DFT results

[r²SCAN] ZrNb3O6 [R-3]: Pugh's ratio B/G = 2.26, longitudinal wave velocity = 6.53 km/s, vt = 3.44 km/s, average acoustic velocity = 3.85 km/s, Debye temperature θD = 475 K, minimum phonon thermal conductivity = 1.3 W/(m·K)
[r²SCAN] Y2Mo4Si3C3 [C2/c]: partial DOS of Y 4d states at EF per eV and Y atom = 0.25, partial DOS of Mo 4d states at EF per eV and Mo atom = 0.74, partial DOS of Si 3p states at EF per eV and Si atom = 0.11, partial DOS of C 2p states at EF per eV and C atom = 0.097
[r²SCAN] Mo2Cr3Fe [R-3m]: ΔEf = 0.26 eV/atom
[r²SCAN] TbCuS2 [P21/c]: stiffness coefficient c11 = 124 GPa, stiffness coefficient c12 = 60.0 GPa, stiffness coefficient c13 = 60.4 GPa, stiffness coefficient c22 = 180 GPa, stiffness coefficient c23 = 57.7 GPa, stiffness coefficient c33 = 141 GPa
[r²SCAN] Y3Ni2Pd [P4/mmm]: mean Bader charge on yttrium atoms = 1.54 e, mean Bader charge on nickel atoms = -1.53 e, mean Bader charge on palladium atoms = -1.57 e
[r2SCAN+rVV10] Sn3SeS2 [P-3m1]: L* value = 81, CIELAB red-green coordinate a* = 0.00, CIELAB b* (+ yellow, − blue) = -4, C* = 4
[r²SCAN] CaPd4SnP2 [P4/mmm]: ρ × λ (worst axis) = 20.5 ×10⁻¹⁶ Ω m²
[r2SCAN+rVV10] ordered In0.5Al0.5Sb [R3m]: calculated volume deformation potential of the minimum direct band gap = -6.70 eV, incompressibility K = 51.2 GPa
[r²SCAN] MgNiAu2 [I-4m2] (remark: metallic, and in good metals electrons carry most of the heat): Pugh's ratio B/G = 3.06, longitudinal wave velocity = 3.91 km/s, vt = 1.87 km/s, average acoustic velocity = 2.10 km/s, Debye temperature θD = 251 K, minimum phonon thermal conductivity = 0.69 W/(m·K)
[r²SCAN] YSc2Se4 [P2/m]: shear modulus of elasticity = 41.5 GPa, elastic modulus = 102 GPa, Poisson's ratio σ = 0.23, theoretical density = 4.81 g/cm^3, incompressibility K = 62.5 GPa, universal elastic anisotropy index = 0.55
[r²SCAN] Ti2TaNb2B6 [Cmmm]: ΔEf = -0.92 eV/atom
[r2SCAN+U] KCuPO4 [Pbca]: mean Bader charge on potassium atoms = 0.89 e, mean Bader charge on copper atoms = 1.25 e, mean Bader charge on phosphorus atoms = 3.85 e, mean Bader charge on oxygen atoms = -1.50 e
[r2SCAN+rVV10] C8H5F6NO4S2 [Fdd2]: EFG Vzz (N) = -11.4 ×10²¹ V/m², EFG asymmetry (N) = 0.24, absolute value of the nuclear quadrupole coupling constant of nitrogen = 5.63 MHz, highest NQR transition frequency for N = 4.56 MHz, EFG Vzz (S) = 5.99 ×10²¹ V/m², EFG asymmetry (S) = 0.53
[r2SCAN+U shifted to the HSE06 gap] Na3UCl7 [P1]: photon energy at which the direct absorption coefficient reaches 1 μm⁻¹ = 3.76 eV, calculated energy difference ΔE (absorption onset minus band gap) = 0.55 eV, photon energy at which the direct absorption coefficient reaches 10 μm⁻¹ = 5.13 eV, α_direct at λ = 589 nm = 0.00 per μm, theoretical maximum power conversion efficiency of a 0.5 μm thick solar cell from direct absorption = 0.9 %
[r²SCAN] Ca2Ag5Al5 [Pmmm]: reflectance at 450 nm = 58 %, reflectance at 550 nm = 56 %, reflectance at 633 nm = 54 %, reflectance at 650 nm = 53 %
[r²SCAN] dimagnesium titanate (Mg2TiO4) [C2]: number of electrons in occupied 3d states per Ti atom = 1.9, centre of gravity of the occupied Ti 3d states with respect to the top of the valence band = -2.81 eV, number of electrons in occupied 2p states per O atom = 5.2, centre of gravity of the occupied O 2p states with respect to the top of the valence band = -1.82 eV
[r²SCAN] Ba2CaAg6 [P6/mmm]: volume-normalized absorption cross section of a small nanosphere in water (400–700 nm) = 34 μm²/μm³, volume-normalized absorption cross section of a small nanosphere in water (700–1350 nm) = 7.9 μm²/μm³
[r2SCAN+rVV10] Zn3TeSe2 [Cc]: VB1–VB2 splitting = 0.01 eV
[r2SCAN+rVV10] RbAuBr3 [C2/m]: volume per atom = 32.4 Å³/atom [observed: volume 33.93 Å³/atom (diffraction)]
[r²SCAN] Pd2CuAu [R-3m]: calculated band gap including spin-orbit coupling = 0.00 eV
[r²SCAN] anhydrous cadmium sulfate (CdSO4) [Cmcm]: EFG Vzz (Cd) = -4.49 ×10²¹ V/m², EFG asymmetry (Cd) = 0.82, EFG Vzz (S) = -1.06 ×10²¹ V/m², EFG asymmetry (S) = 0.92, absolute value of the nuclear quadrupole coupling constant of sulfur = 1.78 MHz, highest NQR transition frequency for S = 1.01 MHz
[r²SCAN] CoAuS2 [P63/mmc]: me* = 0.57 m0
[r2SCAN+U] Rb3U2Ge2O11 [P21/c]: ΔEf = -2.64 eV/atom
[r²SCAN] Fe2Pt3Au [P4/mmm]: magnetization M = 1.25 μB/atom